PBEsol, from the optical spectrum predicts that Ca3N in P-3m1 (wavelength: 1064, thickness: 10) has an intraband plasma frequency of 2.47 eV.

r²SCAN gives Nb4FeSi in P4/mcc a crystallographic density Dx of 7.79 g/cm^3, an energy above the convex hull of competing phases of 79 meV/atom, an atomization energy per atom of 6.10 eV/atom and a Fermi-level density of states of 0.91 per eV per atom.

r²SCAN predicts that BaGaIO6 in #149 has a r2SCAN-BTE κl ∥ a at room temperature of 7.04 W/(m K), a b-axis κl at room temperature obtained by solving the BTE with the r²SCAN functional of 7.04 W/(m K), a r2SCAN BTE lattice thermal conductivity along c at room temperature of 4.41 W/(m K), a r2SCAN BTE mean free path Λ50 at 50% thermal conductivity accumulation at room temperature of 27.5 nm, a lattice contribution to the thermal conductivity at room temperature (directional average, single isotope per element, r2SCAN + BTE) of 6.20 W/(m K) and a r2SCAN BTE 4ph share of heat-carrying phonon scattering at room temperature of 5.5 %.

r²SCAN predicts that high-BaSi2O5 has a volume of 15.3 Å^3/atom. Experiment gives BaSi2O5 (C2/c) a volume of 15.19 Å³/atom (diffraction).

r²SCAN predicts that Mg2CdZn2Te5 in #5 has a bulk modulus K of 42 GPa.

r²SCAN gives LaAl in #63 a shear elastic modulus of 36 GPa and an elastic modulus (E) of 88 GPa.

r2SCAN+U gives Sr2FePdO6 in #148 a ΔEf of -1.94 eV/atom.

r2SCAN+rVV10 gives the ordered GaSb0.5P0.5 (211) surface in #122 a γ_surf of 0.89 J/m².

r2SCAN+rVV10 gives ordered ZnTe0.2Se0.8 in #82 a shear elastic modulus of 29 GPa and an elastic modulus (E) of 75 GPa.

strained cells' stresses (r2SCAN+rVV10) gives Cu2SiSe3 in #9 (temperature: 600, bands: hse06, carriers: holes, doping: 19) a longitudinal modulus CL as entered in AMSET of 118 GPa.

Boltzmann equation in r2SCAN+U predicts that ScMoO2 in #15 has a mean phonon Γ/ω (r2SCAN+U, 300 K) of 1.0 %.

DD-RSH-CAM with spin-orbit coupling predicts that ordered In0.75Al0.25N in #31 has a calculated energy band gap of 1.82 eV.

PBEsol predicts that Ba2Pd in Pnma has a ΔEf of -0.35 eV/atom.

r²SCAN predicts that the Ba2OTe (001) surface in #129 has a γ_surf of 0.21 J/m².

r2SCAN+rVV10 gives La2SnTe in #15 a calculated energy band gap of 0.00 eV.

r2SCAN+U with independent particles and r2SCAN+U's gap, at long wavelengths predicts that Rb4V2O7 in C2/m has an IPA birefringence Δn(0) in the static limit of 0.112 and a static refractive index in the independent-particle approximation of 1.83.

r2SCAN with the coupling to phonons predicts that Ti3NbC4 in #65 has a Sommerfeld constant from r2SCAN with any spin-orbit coupling correction included of 6.13 mJ/(mol K²).

r2SCAN+rVV10 gives the (10-1) surface of Sc5As2Se4 in C2/m a vacuum work function of 3.84 eV.

r²SCAN gives Nb3Al3C in #227 a crystallographic density Dx of 6.02 g/cm^3, an energy above the convex hull of competing phases of 34 meV/atom, an atomization energy per atom of 5.89 eV/atom and a Fermi-level density of states of 0.39 per eV per atom.

r²SCAN predicts that Pd4Ge in #2 has a net spin moment of 0.00 μB per atom.

r²SCAN gives Cu2ZnSiS4 in Pmn21 a crystallographic density Dx of 4.04 g/cm^3, an energy above the convex hull of competing phases of -15 meV/atom and an atomization energy per atom of 3.89 eV/atom. Experiment gives it a density of 3.964 g/cm³ (orthorhombic, calculated from X-ray cell).

r2SCAN+rVV10 predicts that P2Te2O9 in Cc has a crystallographic density Dx of 4.57 g/cm^3, an energy above the convex hull of competing phases of -25 meV/atom and an atomization energy per atom of 4.71 eV/atom.

HSE06 gives Ba2ZnWO6 in Fm-3m a ΔEf of -2.50 eV/atom.

r²SCAN gives ZrTaPt6 in #194 an rms Fermi velocity of 3.14 10⁵ m/s, a plasma frequency ωp along a of 2.77 eV, a b-axis plasma energy ħω_p of 2.77 eV and a plasma frequency along the c axis of 2.01 eV.

Boltzmann equation in r2SCAN+U gives Li2Ni3AlO6 in #5 a κC/(κP + κC) at room temperature (r2SCAN+U phonon BTE) of 5.00 % and a mean phonon Γ/ω (r2SCAN+U, 300 K) of 1.8 %.

r2SCAN+rVV10 predicts that the (111) surface of (NO2)TaF6 in Cmmm has a γ_surf of 0.23 J/m².

r2SCANh gives Mg3MoO6 in #146 an electronic contribution to the dielectric constant of 4.01, a frequency of the lowest-lying optic mode at the zone centre of 206 cm^-1 and a maximum zone-center phonon frequency with LO-TO splitting of 834 cm^-1.

HSE06 gives NdBO3 in P-1 a lattice thermal conductivity κa at room temperature (Boltzmann transport, HSE06 hybrid functional) of 3.70 W/(m K), a bb component of the lattice thermal conductivity tensor at room temperature (BTE with HSE06 force constants) of 3.61 W/(m K), a lattice thermal conductivity along the c axis at room temperature (BTE, HSE06) of 3.83 W/(m K), a Λ50 at room temperature (phonon BTE, HSE06) of 23.4 nm, a Tr(κL)/3 of the isotope-pure crystal at room temperature from the phonon Boltzmann equation with HSE06 of 3.58 W/(m K) and a four-phonon scattering rate normalized to the total rate for heat-carrying phonons at room temperature (BTE at the HSE06 level) of 7.0 %.

r2SCAN+rVV10 predicts that MnFeSn4 in #97 has a ΔEf of 0.02 eV/atom.

HSE06+D3 gives Li4SrP2 in R-3m a calculated energy band gap of 1.57 eV.

r2SCAN, from the optical spectrum gives Ba3CrS5 in #193 an intraband plasma frequency of 2.61 eV.

Boltzmann equation in r2SCAN gives SrCa2O3 in #164 (temperature: 500) an average lattice thermal conductivity at 500 K from the Boltzmann transport equation with r2SCAN of 5.21 W/(m K), a smallest principal value of the lattice thermal conductivity tensor at 500 K from the Boltzmann transport equation with r²SCAN of 4.76 W/(m K), a r2SCAN Boltzmann-transport lattice thermal conductivity anisotropy (highest/lowest direction) at 500 K of 1.14, an average relative linewidth ⟨Γ/ω⟩ at 500 K from the r2SCAN phonon Boltzmann equation of 4.17 % and a r2SCAN BTE coherent share of κ_lat at 500 K of 6.45 %.